Simulation summary

formula & symmetry & case & measured & functional & remark & result \\
\hline
TaPtS2Se2 & P-3m1, #164 & neutral O_{i} center, 24-atom supercell & - & DFT-PBE & - & density of states within about 0.4 eV of the Fermi level 0.290 states/eV per atom \\
C40 VSi2 & - & - & - & DFT (LDA) & - & density of states within about 0.4 eV of the Fermi level 0.464 states/eV per atom \\
C15 YIr2 & Fd-3m & Zr substituting for Y, 25% Zr & - & WC & doubtful: the average over energy may be far from the value at the Fermi level itself, and can even change the other way & density of states within about 0.4 eV of the Fermi level 0.763 states/eV per atom \\
Zr2CN & P4/mmm, #123 & Sc_{Zr} center (next to 2 C and 4 N), 1 out of 16 & - & DFT-PBE & - & density of states within about 0.4 eV of the Fermi level 0.216 states/eV per atom \\
LaPd2Sb2 & P4/nmm, #129 & Ge_{Sb} center (5-fold site), 25% Ge doping & - & r2SCAN+rVV10 & - & density of states within about 0.4 eV of the Fermi level 0.433 states/eV per atom \\
BaRh2 & Fd-3m & neutral C interstitial, 24-atom cell & - & DFT-PBEsol & - & density of states within about 0.4 eV of the Fermi level 1.228 states/eV per atom \\
Mg2YB6 & P2/m, #10 & - & - & optB88-vdW & - & density of states within about 0.4 eV of the Fermi level 0.192 states/eV per atom \\
Nb2W2Mo & Cm, #8 & Zr_{Nb} center (8-fold site), 10% Zr doping & - & TPSS & - & density of states within about 0.4 eV of the Fermi level 0.588 states/eV per atom \\
SnSi3C2Ge2 & Pmm2, #25 & biaxially strained by +3% in the ordered crystal's own (001) plane & - & DFT-PBEsol & - & density of states within about 0.4 eV of the Fermi level 0.230 states/eV per atom \\
In2NAs & P-4m2, #115 & Ge_{As} center, 1 out of 8 & - & DFT-PBE & - & density of states within about 0.4 eV of the Fermi level 0.249 states/eV per atom \\
Ta2VN3 & P-6 & - & - & DFT-r2SCAN & doubtful & density of states within about 0.4 eV of the Fermi level 0.276 states/eV per atom \\
TiMoN2 & P3m1, #156 & In_{Mo} center (site 2 of 2), 1 out of 8 & - & DFT-r2SCAN & - & density of states within about 0.4 eV of the Fermi level 0.504 states/eV per atom \\
Fe2Co3PtNi2 & Pmmm, #47 & - & - & AM05 & - & density of states within about 0.4 eV of the Fermi level 0.935 states/eV per atom; spin polarisation near the Fermi level -43.26 %; largest spin moment on one atom 2.792 μB \\
Ni2B & I4/mcm, #140 & neutral B_{i} center, 24-atom supercell & - & DFT-PBEsol & - & density of states within about 0.4 eV of the Fermi level 0.472 states/eV per atom \\
Ge3Si2C & Cm, #8 & As_{Ge} center (next to 1 C), 1 out of 18 & - & DFT-PBE & - & density of states within about 0.4 eV of the Fermi level 0.118 states/eV per atom \\
A15 Nb3Al & - & - & - & r2SCAN+rVV10 & - & density of states within about 0.4 eV of the Fermi level 1.219 states/eV per atom \\
SnCd2Se2Te & P3m1, #156 & P_{Se} center (next to 3 Cd and 3 Sn), 1 out of 8 & - & DFT-PBEsol & - & density of states within about 0.4 eV of the Fermi level 0.198 states/eV per atom \\
Pt6GaSn & P4/mmm, #123 & neutral Va_{Pt} center (next to 8 Pt and 4 Sn), 32-atom supercell & - & DFT-PBEsol & - & density of states within about 0.4 eV of the Fermi level 0.467 states/eV per atom \\
CrAu7 & Fm-3m, #225 & neutral Va_{Au} center (next to 12 Au), 32-atom supercell & - & DFT (LDA) & - & density of states within about 0.4 eV of the Fermi level 0.339 states/eV per atom; spin polarisation near the Fermi level 10.00 %; net spin moment of the cell 17.6 μB; largest spin moment on one atom 3.775 μB \\
NbWSe4 & P-6m2, #187 & Bi_{Se} center (next to 3 Nb), 25% Bi doping & - & r2SCAN+D3(BJ) & - & density of states within about 0.4 eV of the Fermi level 0.215 states/eV per atom \\
YNiAl & P-62m & - & - & DFT (LDA) & - & density of states within about 0.4 eV of the Fermi level 0.723 states/eV per atom \\
WVS4 & P-6m2, #187 & neutral Va_{S} center (next to 3 V), 24-atom supercell & - & PBE+D3(BJ) & - & density of states within about 0.4 eV of the Fermi level 0.249 states/eV per atom; net spin moment of the cell 0.000 μB; largest spin moment on one atom 0.000 μB \\
Hf2ZrTi4N7 & I4mm, #107 & Cl_{N} center (site 5 of 7), 7.14% Cl doping & - & DFT-PBEsol & - & density of states within about 0.4 eV of the Fermi level 0.389 states/eV per atom \\
Al & I4/mmm, #139 & - & Al (Fm-3m): plasma energy = 12.5 eV (298 K, intraband Drude strength, optical), plasma energy = 14.98 eV, product of resistivity and mean free path = 7.6 10⁻¹⁶ Ω m² (single crystal, by Fuchs' model, residual resistivity against thickness); Al (fcc, Fm-3m): plasma energy = 14.75 eV (optical) & DFT-PBEsol & - & density of states within about 0.4 eV of the Fermi level 0.397 states/eV per atom; highest zone-centre vibration of the computed cell 320.7 cm⁻¹; Drude plasma energy (mean over directions) 12.39 eV; Drude plasma energy (in the basal plane) 12.34 eV; Drude plasma energy (along c) 12.50 eV; resistivity times mean free path, ρλ (mean over directions) 5.075 10⁻¹⁶ Ω m² \\
Zr2TiN3 & P2/m, #10 & Nb_{Zr} center (site 2 of 3), 25% Nb doping & - & DFT-PBEsol & - & density of states within about 0.4 eV of the Fermi level 0.396 states/eV per atom \\
TaNb2C3 & P2/m, #10 & - & - & DFT-PBEsol & - & density of states within about 0.4 eV of the Fermi level 0.340 states/eV per atom \\
Ta5Si3 & Fmmm, #69 & - & - & DFT-PBEsol & - & density of states within about 0.4 eV of the Fermi level 0.346 states/eV per atom \\
Zr4GeSb7 & Pm, #6 & neutral Sb_{i} center, 24-atom supercell & - & DFT-r2SCAN & - & density of states within about 0.4 eV of the Fermi level 0.371 states/eV per atom \\
LuZrAu4 & C2/m, #12 & - & - & DFT-PBE & - & density of states within about 0.4 eV of the Fermi level 0.348 states/eV per atom \\
Mo6PtAl & Pm-3, #200 & - & - & DFT-r2SCAN & doubtful: the average over energy may be far from the value at the Fermi level itself, and can even change the other way & density of states within about 0.4 eV of the Fermi level 0.616 states/eV per atom \\
PtTe & R-3m, #166 & Sb_{Te} center, 7.14% Sb doping & - & rSCAN & - & density of states within about 0.4 eV of the Fermi level 0.432 states/eV per atom \\
Hf4CN3 & Cmmm, #65 & - & - & DFT-PBEsol & - & density of states within about 0.4 eV of the Fermi level 0.252 states/eV per atom \\